vanadium oxydifluoride [Cc] | r2SCAN meta-GGA | largest altermagnetic splitting 0.02 eV | mean altermagnetic splitting 0.006 eV | lead of the best altermagnetic order over the best other 0.0 meV per magnetic atom
NaVO3 [C2/c] | r2SCAN+rVV10 | formation energy -2.4 eV per atom [experimental value: NaVO3 (monoclinic, C2/c): formation enthalpy = -1147 kJ/mol (298 K)]
Mn4FeIr5 [P4/m] | r2SCAN meta-GGA | density 15.20 g/cm³ | energy above competing phases 26 meV/atom | cohesive energy 5.71 eV/atom | states at Fermi level 0.60 per eV per atom
Nb-Zn-Al compound Nb₃Zn₄Al₃ [Cmmm] | r2SCAN meta-GGA | shear modulus 84 GPa | Young's modulus 210 GPa
erbium molybdenum boride (ErMoB₃) [P2₁/m] | DFT (PBE) | bulk modulus 185 GPa
Rh2Te [Pnma] | r2SCAN meta-GGA | volume 17 Å³ per atom
cubic cesium lithium molybdate | HSE06 hybrid DFT | theoretical least direct gap 6.12 eV | density 3.32 g/cm³ | energy above competing phases -29 meV/atom [experimental value: optical gap = 4.2 eV (single crystal, optical absorption edge)]
α-lead(II) fluoride [Pnma] | PBE0 | volume 17 Å³ per atom [experimental value: volume = 15.91 Å³/atom (diffraction)]
Pd-In compound Pd₆In₅ [P3m1] | r2SCAN meta-GGA | formation energy -0.5 eV per atom
BC₂CrV₂ [Cmcm] | r2SCAN meta-GGA | volume 9 Å³ per atom
Nb-Pt-Sn compound Nb₅Pt₆Sn₆ [C222] | DFT (PBE) | net magnetic moment 0.0 μB per atom
manganese iron rhodium silicide (Mn₂FeRh₃Si₂) [R3m] | r2SCAN meta-GGA | formation energy -0.6 eV per atom
F₄MoN₂Re [Imm2] | r2SCAN+U | net magnetic moment 0.0 μB per atom
barium calcium antimonide (BaCa₂Sb₂) [I4/mmm] | HSEsol | theoretical least direct gap 0.52 eV | density 4.25 g/cm³ | energy above competing phases 158 meV/atom
ThO2 [P4/nmm] | HSE06 hybrid DFT | formation energy -3.8 eV per atom [experimental value: ThO2 (cubic, Fm-3m): formation enthalpy = -1226 kJ/mol (thermochemical tables)]
thallium tetrafluoroaluminate [I4/mcm] | HSE06 hybrid DFT | theoretical least direct gap 5.39 eV